We ran DFT (PBEsol) on TaSiCSn (Pmm2) (-1.5% uniaxial strain along [001]) and found that its near-Fermi-level density of states (DOS, window half-width ≈ 0.2 eV) is 0.651 states/eV per atom. When orthorhombic WMo (Cmmm, #65) (biaxially strained by +0.75% in the (010) plane) is calculated with PET-OMAD-S (machine-learned potential), the softest optical mode frequency at q = 0 (negative if unstable) is 145.2 cm^-1. We ran TPSS on brownmillerite-type Sr2In2O5 (+1.6% [100] uniaxial strain) (remark: doubtful) and found that its directionally averaged hole effective mass (harmonic mean) is 0.730 m_0. We ran DFT (PBEsol) on trigonal In3GaAl2As6 (P3m1, #156) and found that its formation energy is -0.27 eV per atom. When tetragonal ZnSnO2 (P4mm, #99) is calculated with SevenNet-0+D3(BJ) (machine-learned potential) (remark: doubtful: it relaxed to a cell whose proportions differ from the given one's by over 8%), the atomic volume is 15.1 Å^3/atom. When orthorhombic BST 50/50 (Pmm2, #25) is calculated with hybrid DFT (HSE06), the calculated lowest direct band-gap energy E_dir is 3.646 eV. Experimentally, BaSrTi2O6 (alloy, Pm-3m) has a smallest direct gap of 3.96 eV (film, optical transmittance). We ran PET-OMAD-S (machine-learned potential) on rock-salt CdTe (Fm-3m) and found that its polycrystalline shear modulus in the Voigt-Reuss-Hill approximation is 20.64 GPa, its modulus of elasticity (Hill average) is 54.34 GPa, its elastic constant C11 is 103.6 GPa, its elastic constant C12 is 22.08 GPa, its elastic constant C44 is 12.61 GPa and its polycrystalline Poisson's ratio ν (Hill average) is 0.316. In experiments on CdTe (F-43m), the shear modulus is 14.2 GPa and the Poisson's ratio is 0.4. In experiments on CdTe (zincblende, F-43m), the Young's modulus is 37 GPa. We ran DFT (PBE) on rhombohedral LaY4N5 (R-3m, #166) and found that its atomic volume is 15.5 Å^3/atom.